PBEsol run on Hg2Zn3CdSe6 (P1) (remark: doubtful: the gap is so narrow that the bands may be inverted) finished: electron effective mass = 0.03 m_e
r2SCAN run on ordered Mg0.4Cd0.6S (No. 44) finished: cell volume per atom = 24.3 Å3/atom
r2SCAN-L run on Sn2Bi2STe4 (P-3m1) finished: electron effective mass = 0.14 m_e
HSE06 run on SrMg2Bi2 (No. 139), -1% equibiaxial strain in (001) finished: lowest q = 0 optical phonon frequency ν_opt (minus sign if imaginary) = 54.73 cm^-1
AM05 run on ordered K0.5Na0.5Mg0.25Zn0.75P (No. 42) (remark: doubtful) finished: harmonic mean of the directional hole effective masses = 0.545 m_e
r2SCAN run on CsAsSTe (No. 160) finished: electron effective mass = 0.16 m_e
r2SCAN run on CdGeO3 (No. 148), at the lattice parameters of ZnGeO3 finished: static ε_r = 9.3
r2SCAN run on orthorhombic LaScO3 (Pnma), +2.4% uniaxial strain along [010] finished: static ε_r = 31.7; vs measured: unstrained LaScO3 (Pnma): static permittivity = 30 (298 K)
r2SCAN run on calcite (CaCO3), +1.5% equibiaxial strain in (10-10) (remark: without LO-TO splitting) finished: ω_max(Γ) = 1438 cm^-1; vs measured: CaCO3 (calcite, R-3c): highest zone-centre phonon = 1440 cm⁻¹ (powder, film, micro-Raman)
PBEsol run on Rb2TeBr4I2 (No. 87) finished: harmonic mean of the directional hole effective masses = 1.075 m_e, arithmetic mean of the Voigt and Reuss shear moduli = 4.52 GPa, Young's modulus (Voigt–Reuss–Hill average) = 11.89 GPa, C11 = 17.14 GPa, C12 = 4.68 GPa
PBEsol run on ordered Ga0.75Al0.25As0.25Sb0.5P0.25 (No. 6) finished: longitudinal wave velocity of the polycrystalline aggregate = 4.795 km s⁻¹, v_t (polycrystal) = 2.760 km s⁻¹, elastic-constant Debye temperature T_D = 313.1 K
HSE06+BSE run on BeZnBr4 (No. 23) finished: binding energy of the lowest Q = 0 exciton = 0.996 eV, energy of the first bright exciton = 4.452 eV, n_BSE(589 nm) = 1.934
PBEsol0+SOC run on ordered Cd0.8Hg0.2Se (No. 160) finished: calculated lowest direct bandgap = 1.384 eV
B1WC run on Ba2CaPb3S6 (No. 12) (remark: doubtful: it includes the strain energy of another functional's geometry) finished: mixing energy relative to CaPbS2 and BaPbS2 in the R-3m structure = 10.96 meV/atom
TM run on MnS2 (No. 205) finished: maximum local spin moment = 1.070 μ_B; vs measured: MnS2 (pyrite, Pa-3): ordered moment = 5 μB (for Mn)
PBEsol run on fluorite CdF2, uniaxially strained by -0.75% along [111] finished: calculated E_g = 2.93 eV; vs measured: unstrained CdF2 (Fm-3m): band gap = 8.0 eV (approximate value)
r2SCAN run on FeIr3Rh (No. 8) (remark: not the ground state) finished: magnetic moment = 0.75 μB per atom
r2SCAN+D4 run on ordered Rb0.5K0.5HCl2 (No. 97) finished: electron effective mass = 0.43 m_e
vdW-DF3-opt1 run on zinc-blende InN, +1.2% equibiaxial strain in (001) finished: cell volume per atom = 15.7 Å3/atom; vs measured: unstrained InN (P63mc): volume = 15.39 Å³/atom (diffraction)
HISS run on SbNS2Cl6 (No. 71), at 1 GPa finished: calculated E_g = 3.24 eV
r2SCAN run on LiCl (No. 194) finished: volumetric mass density = 1.793 g/cm^3, average nearest-neighbor distance = 2.403 Å, cell length a = 4.161 Å, unit-cell edge length c = 5.235 Å, mean Cl-site bond distance (CN = 5) = 2.489 Å; vs measured: LiCl (NaCl structure, Fm-3m): density = 2.0753 g/cm³ (295 K)
MN15-L run on SrOCl (No. 12) (remark: doubtful) finished: harmonic mean of the directional hole effective masses = 5.620 m_e
r2SCAN run on BaSb (P-62m) finished: calculated E_g = 0.45 eV
PBEsol run on CuCd2GaSe4 (No. 82), -2.4% equibiaxial strain in (110) (remark: without LO-TO splitting) finished: ω_max(Γ) = 250 cm^-1